formula  symmetry  system  method  remark  result  measured
WMnNi2  I4/mmm  -  r2SCAN meta-GGA  doubtful: it includes the strain energy of another functional's geometry  energy of formation 0.0 eV per atom  -
TiNbCAs  P-6m2  -  DFT (PBEsol)  -  density of states within about 0.4 eV of the Fermi level 0.359 states/eV per atom  -
As₂Mn₃O₂Sr₂(100) surface  I4/mmm  slab thickness = 5.8 Å  DFT (PBEsol)  -  work function 3.1 eV  -
IrNi₅  Amm2  -  DFT (PBEsol)  -  net moment 0.6 μB per atom  -
NTi₄  Pm3̄m  neutral point defect Tiᵢ, supercell size: 35 atoms  HSEsol  -  density of states within about 0.4 eV of the Fermi level 0.622 states/eV per atom  -
open-framework elemental silicon (Si24)  -  point defect Fe_Si (site 1 of 3), site fraction 1/36  rev-vdW-DF2  -  theoretical widest gap near the Fermi level 0.218 eV; theoretical gap between filled and empty levels 0.218 eV  undoped Si (Cmcm): band gap = 1.29 eV (powder, optical absorption edge)
GaIr₃Zn₂(010) surface  Cmmm  slab thickness = 19.1 Å  DFT (PBEsol)  -  density of states within about 0.2 eV of the Fermi level 0.603 states/eV per atom  -
BaLa₃(110) surface  P4/mmm  slab thickness = 7.9 Å  r²SCAN+SOC  -  surface energy 0.5 J/m²  -
Ca3Ta3WN8  R-3m  -  HSE12s  -  density of states within about 0.4 eV of the Fermi level 0.312 states/eV per atom  -
GeHf₄N₂P  P6̄m2  neutral point defect Oᵢ, 32-atom simulation cell, with respect to the elemental phases  HSE06 hybrid DFT  doubtful: it includes the strain energy of another functional's geometry  defect formation energy -1.9 eV  -
AlCoRhRu(112̄0) surface  P3m1  slab thickness = 4.1 Å  HISS  -  net moment 1.1 μB per atom  -
Br₂Cs  C2/m  -  PET-OMAD-S (machine-learned potential)  -  volume 44 Å³ per atom  -
SbSc₂Te  R3̄m  -  HSE06 hybrid DFT  doubtful: it includes the strain energy of another functional's geometry  energy of formation -1.2 eV per atom  -
alpha-molybdenum diboride  P6/mmm  point defect Nb_Mo, with 25% niobium  r2SCAN meta-GGA  -  lattice constant a 3.040 Å; lattice constant c 3.324 Å; mean distance from the doped site to its 12 nearest neighbours 2.420 Å; change in volume per atom 1.311 %  -
Mn2Fe5  P-1  -  HSE12s  -  net moment 3.3 μB per atom  -
NiV₇  Im3̄m  point defect Cu_Ni, site fraction 1/4  DFT (PBEsol)  -  density of states within about 0.4 eV of the Fermi level 1.341 states/eV per atom  -
NiSn₂Y₆  P6̄2m  neutral point defect Ni_Sn, 27-atom simulation cell, with respect to the elemental phases  DFT (PBEsol)  -  defect formation energy 1.8 eV  -
Be₃MgPo₄  P4̄3m  -  HSE06 hybrid DFT  -  bulk modulus 46 GPa  -
CF₂Ti₂ MXene  -  2D form, 1 monolayer  r2SCAN meta-GGA  -  density of states within about 0.2 eV of the Fermi level 0.354 states/eV per atom  -
Hf2WTiO8  Cmm2  (010) surface, 10.1 Å film  r2SCAN meta-GGA  -  work function 3.9 eV  -
Al₂Cu₃  R3̄m  -  PET-MAD-S 1.6 (machine-learned potential)  -  volume 13 Å³ per atom  -
Al₄CuIr₅(110) surface  P4/mmm  slab thickness = 8.4 Å  DFT (PBEsol)  -  work function 5.1 eV  -
NaPoSe₂  I4₁/amd  neutral point defect V_Na, 32-atom simulation cell, with respect to the elemental phases  r2SCAN meta-GGA  doubtful  defect formation energy 2.5 eV  -
Ti7CN6  C2/m  neutral Ti vacancy (site 1 of 4), 42-atom cell  HISS  -  density of states within about 0.4 eV of the Fermi level 0.258 states/eV per atom  -
Br₄HK₅  I4/mmm  -  WC  -  theoretical widest gap near the Fermi level 3.036 eV; theoretical gap between filled and empty levels 3.036 eV  -
YLuO3  R-3  (10-11) surface, 9.3 Å film  r²SCAN+SOC  -  surface energy 1.9 J/m²  -
C₃Sn₂Zr₅  P1̄  neutral point defect V_Zr (site 2 of 3), supercell size: 30 atoms  HISS  -  density of states within about 0.4 eV of the Fermi level 0.274 states/eV per atom  -
CaCuO₂  Cmcm  -  r²SCAN+D3(BJ)-ATM  -  density of states within about 0.2 eV of the Fermi level 0.170 states/eV per atom  -
ScSe₂Y  R3̄m  point defect Cl_Se, site fraction 1/14  OFR2  -  density of states within about 0.4 eV of the Fermi level 0.580 states/eV per atom  -
Bi₂FInO₄(010) surface  C2/m  slab thickness = 8.5 Å  vdW-DF-cx  -  ionization potential 5.5 eV  -
CrFe₂V  F4̄3m  -  r2SCAN meta-GGA  doubtful  density of states within about 0.4 eV of the Fermi level 0.846 states/eV per atom; spin polarisation near the Fermi level 53.79 %; shear modulus (Hill average) 112.6 GPa; Young's modulus (Hill average) 274.4 GPa; elastic constant C11 301.8 GPa; elastic constant C12 92.93 GPa  -
Au₄Cu₅Ni(110) surface  P4/mmm  slab thickness = 8.2 Å  AM05  -  theoretical band gap 0.0 eV  -